First-principles data

optB88-vdW gives CsTlNb2O7 [P4/mmm] (P = 2 GPa) a D(E) averaged from about 0.4 eV below to about 0.4 eV above E_F of 0.270 states/eV per atom.
HSE06@PBE predicts that AlGa3N4 [Pm] has a calculated lowest direct bandgap of 3.488 eV. Experiment gives AlGa3N4 (alloy, P63mc) a band gap of 3.95 eV (film, 106 nm, 300 K, spectroscopic ellipsometry).
PBEsol predicts that ZrSn3C4 [P-43m] (+1.5% uniaxial strain along [001]) has a static ε_r of 16.
r²SCAN gives HfZrSe4 [P21/m] (-1% uniaxial strain along [100]) a calculated E_gap of 1.0 eV.
MACE-MPA-0+D3(BJ) (machine-learned potential) predicts that Li2NiH4 [I4/mmm] (with the lattice vectors of Li2PdH4) has a G_Hill of 11.52 GPa, a Hill Young's modulus E_H of 29.08 GPa, a C11 of 80.43 GPa, a C12 of -12.69 GPa, a C13 of -1.28 GPa and a C33 of 54.58 GPa.
PBE predicts that Cs4WSeO6 [P3] (remark: doubtful) has an electron band mass of 7.73 m_e.
PBE gives K2CdSe2O6 [R-3m] (biaxial ε_∥ = -0.5%, (0001) plane) a calculated lowest direct bandgap of 3.790 eV.
r²SCAN gives Hf2Ag [I4/mmm] a V/N of 20 A^3/atom.